Calculated properties

Cl2HK (R-3m)
functional: r2SCAN
remark: without LO-TO splitting
maximum zone-center phonon frequency (no LO-TO splitting): 811 cm-1

NbNi2Si3 (P-4m2), on the lattice of VNi2Si3
functional: PBEsol
remark: without LO-TO splitting
maximum zone-center phonon frequency (no LO-TO splitting): 420 cm-1

La3MgY2 (P4/mmm), under uniaxial strain of +1.5% in the [110] direction, other dimensions fixed
functional: r2SCAN
remark: doubtful: it relaxed to a cell whose proportions differ from the given one's by over 8%; without LO-TO splitting
maximum zone-center phonon frequency (no LO-TO splitting): 205 cm-1

Cr7Mo (I4/mmm), (001) in-plane biaxial strain of +1%
functional: r2SCAN
remark: without LO-TO splitting
maximum zone-center phonon frequency (no LO-TO splitting): 339 cm-1

trigonal barium disilicide (P-3m1)
functional: PET-OMat-S (machine-learned potential)
remark: without LO-TO splitting
maximum zone-center phonon frequency (no LO-TO splitting): 388 cm-1
measured: BaSi2 (orthorhombic, Pnma): highest zone-centre phonon = 486 cm⁻¹ (film, Raman microscopy)

VCoGa2 (P4/mmm)
functional: PET-OMat-S (machine-learned potential)
remark: without LO-TO splitting
maximum zone-center phonon frequency (no LO-TO splitting): 265 cm-1

Heusler Co2MnSi, ε_biax = +4.5% in the (110) plane, all other strains zero
functional: PBEsol
remark: without LO-TO splitting
maximum zone-center phonon frequency (no LO-TO splitting): 302 cm-1

ordered Si0.125Ge0.875 (P-4m2), under uniaxial strain of -3% in the [110] direction, other dimensions fixed
functional: LDA
remark: without LO-TO splitting
maximum zone-center phonon frequency (no LO-TO splitting): 403 cm-1

B2BaO6Pb (R-3), (10-10) in-plane biaxial strain of +1%
functional: PBEsol
remark: without LO-TO splitting
maximum zone-center phonon frequency (no LO-TO splitting): 1196 cm-1

Heusler Fe2SnTi, [001]–[110] shear strain: +1.8%
functional: HSE06
remark: without LO-TO splitting
maximum zone-center phonon frequency (no LO-TO splitting): 298 cm-1

MoO8V2 (Cmm2), ε_[001] = -1%, uniaxial
functional: PBEsol
remark: without LO-TO splitting
maximum zone-center phonon frequency (no LO-TO splitting): 962 cm-1

CaLaNiCu (Amm2), -4.5% uniaxial strain along [001], other dimensions held
functional: PET-OMAD-S (machine-learned potential)
remark: doubtful: it relaxed to a cell whose proportions differ from the given one's by over 8%; without LO-TO splitting
maximum zone-center phonon frequency (no LO-TO splitting): 197 cm-1

CdSe4SiTl2 (I-42m)
functional: SOGGA11
remark: doubtful: it relaxed to a cell whose proportions differ from the given one's by over 8%; without LO-TO splitting
maximum zone-center phonon frequency (no LO-TO splitting): 405 cm-1

orthorhombic bismuth metasilicate (Cmc21), [001]–[010] shear strain: +3.6%
functional: r2SCAN
remark: without LO-TO splitting
maximum zone-center phonon frequency (no LO-TO splitting): 1039 cm-1

Hg4SSe3 (Cm)
functional: MACE-MPA-0 (machine-learned potential)
remark: without LO-TO splitting
maximum zone-center phonon frequency (no LO-TO splitting): 222 cm-1

Cu2MgTe4V (I-42m), in the unit cell of MgCu2SnTe4
functional: PET-OMat-S (machine-learned potential)
remark: without LO-TO splitting
maximum zone-center phonon frequency (no LO-TO splitting): 251 cm-1

Sb2TiW5 (P-4m2)
functional: HSE06
remark: without LO-TO splitting
maximum zone-center phonon frequency (no LO-TO splitting): 317 cm-1

SSc2Si (R-3m)
functional: PET-OMAD-S (machine-learned potential)
remark: without LO-TO splitting
maximum zone-center phonon frequency (no LO-TO splitting): 381 cm-1

Rh6CuNiAl4 (I4/mmm), -1.5% biaxial strain in the (100) plane
functional: r2SCAN
remark: without LO-TO splitting
maximum zone-center phonon frequency (no LO-TO splitting): 388 cm-1

Ag4Nb (I4/m)
functional: PBEsol
remark: without LO-TO splitting
maximum zone-center phonon frequency (no LO-TO splitting): 186 cm-1

Cu2GeLa2Sn (P-6m2)
functional: PBEsol
remark: without LO-TO splitting
maximum zone-center phonon frequency (no LO-TO splitting): 215 cm-1

SeTaTe3Zr (P3m1)
functional: HSE06+D3(BJ)
remark: without LO-TO splitting
maximum zone-center phonon frequency (no LO-TO splitting): 279 cm-1

InSc2Zn (Fm-3m)
functional: SevenNet-0 (machine-learned potential)
remark: without LO-TO splitting
maximum zone-center phonon frequency (no LO-TO splitting): 145 cm-1

BaCu2S2Se2Sn (C2)
functional: PBEsol
remark: without LO-TO splitting
maximum zone-center phonon frequency (no LO-TO splitting): 342 cm-1

LaOPZn (R-3m)
functional: MACE-MPA-0 (machine-learned potential)
remark: without LO-TO splitting
maximum zone-center phonon frequency (no LO-TO splitting): 394 cm-1

Hf2O8SiSn (Immm)
functional: PET-OMAD-S (machine-learned potential)
remark: without LO-TO splitting
maximum zone-center phonon frequency (no LO-TO splitting): 804 cm-1

GeRu2SiY (I4mm)
functional: HSE12+SOC
remark: without LO-TO splitting
maximum zone-center phonon frequency (no LO-TO splitting): 407 cm-1

B2Fe3Mn (Fmm2)
functional: r2SCAN
remark: without LO-TO splitting
maximum zone-center phonon frequency (no LO-TO splitting): 576 cm-1

RbKZn2P2 (P-3m1)
functional: PBEsol
remark: without LO-TO splitting
maximum zone-center phonon frequency (no LO-TO splitting): 325 cm-1

Mo5Ta (Cmmm)
functional: PET-OMat-S (machine-learned potential)
remark: without LO-TO splitting
maximum zone-center phonon frequency (no LO-TO splitting): 257 cm-1

HfSSe (Pnma)
functional: PET-OMAD-S (machine-learned potential)
remark: without LO-TO splitting
maximum zone-center phonon frequency (no LO-TO splitting): 306 cm-1

hafnium digermanide (Cmcm), (010) in-plane biaxial strain of -3%
functional: MACE-MPA-0 (machine-learned potential)
remark: without LO-TO splitting
maximum zone-center phonon frequency (no LO-TO splitting): 255 cm-1